Computed values

Crystal & Symmetry & Case & Functional & Remark & Result & observed \\
\hline
TiV2TaSi4 & Pmm2 & - & PBEsol & - & computed bandgap energy 0.00 eV & - \\
orthorhombic ordered ZnS$_{0.8}$Se$_{0.2}$ (100) & Imm2 & 7.7 Å film & PBEsol & - & ionisation energy 5.98 eV & - \\
monoclinic LaLuSc$_{2}$Al$_{4}$O$_{12}$ & C2/m & - & optB88-vdW & doubtful: it includes the strain energy of another functional's geometry & enthalpy of mixing ΔH$_{mix}$ from the P$\bar{3}$m1 end members LaScAl$_{2}$O$_{6}$ and LuScAl$_{2}$O$_{6}$ -7.798 meV atom⁻¹ & - \\
rhombohedral TaNbMo$_{3}$ (11$\bar{2}$0) & R3m & 9.1 Å film & PBE & - & E$_{vac}$ − E$_{F}$ 4.45 eV & - \\
tetragonal Ti$_{2}$CN & P4/mmm & substitutional B on the C site ($\mathrm{B_{C}}$), 1 in 8 & vdW-DF2 & - & mean density of states in a window of roughly ±0.4 eV centred on E$_{F}$ 0.302 states/eV per atom & - \\
monoclinic ordered Cd$_{0.25}$Mg$_{0.5}$Zn$_{0.25}$Te & Pm & - & PBEsol & - & computed bandgap energy 1.45 eV & - \\
triclinic ordered MgSn$_{0.25}$Ge$_{0.25}$Si$_{0.5}$N$_{2}$ & P1 & - & MACE-MPA-0 (machine-learned potential) & - & heat of formation -0.86 eV/atom & - \\
tetragonal TaW$_{2}$Mo$_{2}$ & I4/mmm & - & EAM (force field) & - & lowest optical-branch frequency at the BZ center (negative for an imaginary mode) 106.6 cm-1 & - \\
trigonal Sn$_{3}$Se$_{2}$Te & P$\bar{3}$m1 & - & r2SCAN & - & heat of formation -0.35 eV/atom & - \\
orthorhombic ordered Ta$_{0.5}$Nb$_{0.5}$As$_{0.5}$P$_{0.5}$ (010) & Imm2 & 5.1 Å film & optB88-vdW & doubtful: it includes the strain energy of another functional's geometry & surface energy per unit area 2.67 J/m2 & - \\
tetragonal SiS$_{2}$ & P4$_{2}$/nmc & two-dimensional (2D) nanosheet, 3 layers & PBE+D3(BJ) & - & E$_{vac}$ − E$_{CBM}$ 3.96 eV & - \\
antifluorite K$_{2}$Se (111) & Fm$\bar{3}$m & 17.2 Å film & HSE06@PBE & - & ionisation energy 4.02 eV & - \\
rhombohedral ordered Sn$_{0.5}$Ge$_{0.5}$ (0001) & R$\bar{3}$m & 7.1 Å film, hydrogen-capped & PBEsol & - & E$_{vac}$ − E$_{CBM}$ 4.46 eV & - \\
antiferrodistortive SrTiO$_{3}$ & - & - & SevenNet-0 (machine-learned potential) & - & atomic volume 12.3 Å3/atom & volume 11.84 Å³/atom (diffraction) \\
β-MoSi$_{2}$ (11$\bar{2}$0) & P6$_{2}$22 & 3.8 Å film & r2SCAN & - & E$_{vac}$ − E$_{F}$ 4.49 eV & MoSi2 (I4/mmm): work function 4.73 eV \\
trigonal ordered GaP$_{0.5}$As$_{0.5}$ (11$\bar{2}$0) & P3m1 & 7.8 Å film & HSE06@PBE & - & ionisation energy 5.72 eV & - \\
monoclinic ordered Al$_{0.5}$In$_{0.5}$N & Cm & - & HSE06@PBE & - & computed bandgap energy 2.46 eV & Al0.5In0.5N (alloy, wurtzite, P63mc): optical gap 2.56 eV (film, sputtered on sapphire, degenerate n-type 10^20-10^21 cm-3, Burstein-Moss shifted) \\
MgZn3O4 & Cm & (010) surface, 8.1 Å film & rigid-ion Morse (force field) & - & surface energy per unit area 1.27 J/m2 & - \\
monoclinic Li$_{3}$GaIn$_{2}$O$_{6}$ & C2/m & - & PBEsol & - & mean separation ⟨d⟩ between indium and its 6 closest neighbors 2.180 Å & - \\
rutile GeO$_{2}$ & - & substitutional N on the O site ($\mathrm{N_{O}}$), 1 in 16 & HSE06@PBE & doubtful & computed largest gap near E$_{F}$ 2.749 eV & undoped GeO2 (rutile, P42/mnm): band gap 4.68 eV (10 K, optical absorption) \\
tetragonal MgO & I4/mmm & substitutional P on the O site ($\mathrm{P_{O}}$), under +0.8% of biaxial strain in the (001) plane, 1 in 27 & PBE & - & ΔE$_{sub}$ 9.27 eV & - \\
monoclinic YNbO$_{4}$ (001) & P2/c & 10.6 Å film & PBE & - & E$_{vac}$ − E$_{CBM}$ 3.74 eV & - \\
Au3Cu & Pm-3m & Zn substituting for Cu, 1 in 8 & r2SCAN & - & mean density of states in a window of roughly ±0.4 eV centred on E$_{F}$ 0.285 states/eV per atom & - \\
rhombohedral ordered Ba$_{0.5}$Sr$_{0.5}$F$_{2}$ (11$\bar{2}$0) & R$\bar{3}$m & 4.3 Å film & PBE & - & E$_{vac}$ − E$_{CBM}$ 1.15 eV & - \\
orthorhombic HfGeO$_{4}$ (100) & Cmmm & 12.9 Å film & r2SCAN & - & average nearest-neighbor distance ⟨d$_{NN}$⟩ 1.901 Å; geometric slab thickness excluding atomic radii 12.58 Å; separation of the closest pair of atoms 1.782 Å & - \\
rhombohedral Fe$_{3}$Cu$_{3}$Al$_{2}$ & R$\bar{3}$m & - & PBEsol & - & heat of formation -0.05 eV/atom & - \\
tetragonal CaPd$_{2}$As$_{2}$ & I4/mmm & - & r2SCAN & - & mean density of states in a window of roughly ±0.2 eV centred on E$_{F}$ 0.369 states/eV per atom & - \\
hexagonal CoCu & P$\bar{6}$m2 & - & SevenNet-0 (machine-learned potential) & - & G$_{Hill}$ 48.11 GPa; E$_{VRH}$ 129.8 GPa; elastic modulus C$_{11}$ 226.9 GPa; elastic modulus C$_{12}$ 132.0 GPa; elastic modulus C$_{13}$ 85.81 GPa; elastic modulus C$_{33}$ 231.3 GPa & - \\
Ca3Ag3SbP2 & P-62m & - & LDA & - & heat of formation -0.81 eV/atom & - \\
MoSeTe & P3m1 & sheet, 4 layers & rev-vdW-DF2 & doubtful & E$_{vac}$ − E$_{F}$ 4.38 eV & - \\
4Hb-TaSe2 & P63/mmc & neutral Ta vacancy (site 1 of 2), 36-atom cell & PBE+D3(BJ) & - & mean density of states in a window of roughly ±0.4 eV centred on E$_{F}$ 0.588 states/eV per atom & - \\
orthorhombic SnGeSi (100) & Ima2 & 6.2 Å film, hydrogen-capped & r2SCAN & - & ionisation energy 4.77 eV & - \\